DFT results

crystal; space group; case; method; remark; result; lab value
Al₃FeCo₂Ni₂ intermetallic; I4mm; +1.6% [100] uniaxial strain; DFT (LDA); -; "mean density of states in a window of roughly ±0.2 eV centred on EF 0.676 states/eV per atom; near-EF spin polarization -26.80 %; maximum site-projected spin moment 2.628 Bohr magnetons"; -
GeSi3; R3m; +1.2% uniaxial strain along [0001]; Tersoff (force field); -; cell volume per atom 20.8 Å3/atom; -
Mg6SSe5; R3; -; optB88-vdW; -; electron effective mass m* 0.20 m_e; -
SiGe; P3m1; +1.6% (0001) biaxial strain; PBEsol0; -; computed minimum direct band gap 1.420 eV; -
beta-quartz SiO₂; -; -; mBJ; doubtful; hole effective mass (harmonic mean over directions) 3.772 m_e; -
magnesium zinc oxide (MgZnO₂); P-4m2; -1.5% (001) biaxial strain; HSE06@PBE; -; computed minimum direct band gap 3.607 eV; MgZnO2 (alloy, P63mc): band gap 4.5 eV (film)
vanadium platinum telluride (VPtTe₄); P2/m; -; PBE+D3(BJ); -; "mean density of states in a window of roughly ±0.2 eV centred on EF 0.587 states/eV per atom; near-EF spin polarization 46.52 %; maximum site-projected spin moment 1.548 Bohr magnetons"; -
Li4AuInSn2; R-3m; -; DFT-PBEsol; -; mean density of states in a window of roughly ±0.2 eV centred on EF 0.291 states/eV per atom; -
GaAlNP; P3m1; -; HSEsol; -; computed VBM–CBM gap 0.00 eV; -
L12 TiAl₃; -; -; LAK; doubtful: it includes the strain energy of another functional's geometry; ΔEf -0.41 eV atom⁻¹; TiAl3 (I4/mmm): formation enthalpy -35 kcal/mol (298 K)
NbCoCu intermetallic; Imma; -1.6% (001) biaxial strain; DFT-r2SCAN; -; magnetic moment per atom 0.55 Bohr magnetons per atom; -
niobium tungsten molybdenum sulfide (NbW₂MoS₈); Imm2; -4.5% [001] uniaxial strain; DFT-PBE; doubtful: the average over energy may be far from the value at the Fermi level itself, and can even change the other way; mean density of states in a window of roughly ±0.4 eV centred on EF 0.252 states/eV per atom; -